At the HSE06 (on a learned potential's structures, which DFT didn't relax again where its forces were small, with any size correction from that potential's own relaxations, and in HSE06's lattice) level, rhombohedral F2 O12 Sr3 Ta4 (space group No. 166) shows a HSE06 migration energy for vacancy-mediated O diffusion along the most favorable pathway of 1.07 eV. At the RPBE level, the (10-11) surface of AlB2-type HfB2 (space group P6/mmm) (slab: large) shows an Ead of N using RPBE of -1.38 eV. At the r2SCAN meta-GGA level, monoclinic B2 Cu2 S3 Se1 (space group No. 5) shows a ΔHf of -0.4 eV/atom. According to HSE06 hybrid DFT, β-bismuth orthoniobate has a calculated Eg (direct) of 3.76 eV and a bandgap calculated with spin–orbit coupling (SOC) of 3.60 eV. In experiments on it, the band gap is 3.36 eV (powder, diffuse reflectance). At the HSE06 hybrid DFT level, weberite-type Dy₃TaO₇ (space group No. 20) (remark: 4f levels left out) shows a calculated Eg (direct) of 5.36 eV. According to r²SCAN+rVV10, trigonal K1 Pt2 Se3 (space group No. 164) has a mean atomic volume of 25 Å³ per atom. According to r2SCAN meta-GGA, the (001) surface of Mn5Co6Ge (space group Immm) has a γ_surf of 2.1 J/m². At the r²SCAN+rVV10 level, Sc5TlGa2 (space group I4/mcm) (remark: the magnetic order is undecided) shows a net magnetic moment μ of 0.2 μB/atom.